V2O5 in P-1, +2% uniaxial strain along [100] by DD-r2SCANH => calculated direct band gap 3.978 eV [measured: unstrained V2O5 (Pmmn): smallest direct gap 2.3 eV (powder, diffuse reflectance)]
Ca2Au3 in P-3m1 by HISS (remark: without LO-TO splitting) => maximum zone-center phonon frequency (no LO-TO splitting) 192 1/cm
TaNbGe in Fmmm, +2% uniaxial strain along [001] by OFR2 => density of states within about 0.2 eV of the Fermi energy 0.682 states/eV per atom, total energy per atom referenced to zero strain 4.728 meV per atom, σ (uniaxial, tension positive) 4.864 GPa
V3Ta2MoC6 in P4mm by PBEsol+DMFT => largest persistent d-electron local moment in the paramagnet 0.181 μB, largest unscreened (instantaneous) d-shell local moment 1.777 μB, effective mass enhancement 1.189
FeCo2Pt6Ni3 in C2/m by r2SCAN (remark: doubtful: the differences between the cells may be largely numerical noise or rounding) => maximum zone-centre vibrational frequency of the computational cell 242.1 1/cm
GeSi9C2 in Pmm2, +1.6% uniaxial strain along [100] by HSEsol => calculated E_gap 0.0 eV
CoV2S6 in C2/m by rVV10 => average distance from the Co site to its 6 nearest neighbors 2.317 angstrom
Li5Ag3 in Cmmm by PBEsol => density of states within about 0.2 eV of the Fermi energy 0.348 states/eV per atom
Ti2CN in Pnnm by r2SCAN => intrinsic resistivity at 300 K 53 uOhm cm
NdFeSi3 in I4mm by SevenNet-0 (machine-learned potential) => bulk elastic modulus 110 GPa
NbPd2 in Immm by GAM => volume per atom 16 Å³ per atom
Ti2Sn in I4/mmm, on the lattice of Hf2Sn by HISS (remark: without LO-TO splitting) => maximum zone-center phonon frequency (no LO-TO splitting) 214 1/cm
Ba4SbTe2I in I4/mmm by r2SCAN+D3(BJ) => directional harmonic mean hole mass ⟨1/mh*⟩⁻¹ 0.425 m₀
Mo2W3C5 in Amm2 by vdW-DF3-opt1 (remark: doubtful: it includes the strain energy of another functional's geometry) => formation energy -0.2 eV/atom
Ca3MgCu2 in P4/mmm, +1% biaxial strain in the (100) plane by r2SCAN (remark: without LO-TO splitting) => maximum zone-center phonon frequency (no LO-TO splitting) 203 1/cm
L12 TaCo3 in Pm-3m, +1.5% biaxial strain in the (001) plane by PBEsol (remark: without LO-TO splitting) => maximum zone-center phonon frequency (no LO-TO splitting) 258 1/cm
MgGa2SiO6 in R3 by r2SCAN => lowest zone-centre optic mode frequency (negative when imaginary) 189.8 1/cm, ε∞ (isotropic average) 3.523, zero-frequency electronic refractive index (directional average) 1.877, signed birefringence (nε − nω) -0.024
Ca3SbBrCl2 in P4/mmm by HSE06 => calculated E_gap 2.6 eV
MgAl2Se4 in P-42m by LDA (remark: doubtful) => directional harmonic mean hole mass ⟨1/mh*⟩⁻¹ 0.804 m₀
MoRu3Co2 in P-6m2 by AM05 => net magnetization 0.4 Bohr magnetons per atom
RhAg in Pm-3m by HSE12 => density of states within about 0.2 eV of the Fermi energy 0.511 states/eV per atom, spin polarization near the Fermi level -72.39 %, maximum local spin moment 1.276 μB
Sc2TaPt3 in Immm by SOGGA11 => volume per atom 19 Å³ per atom
Sr5Se4Te in I4/m by BEEF-vdW => directional harmonic mean hole mass ⟨1/mh*⟩⁻¹ 0.454 m₀
MgHfCuZn in F-43m by N12-SX => density of states within about 0.2 eV of the Fermi energy 0.303 states/eV per atom, average vF 8.410 10⁵ m/s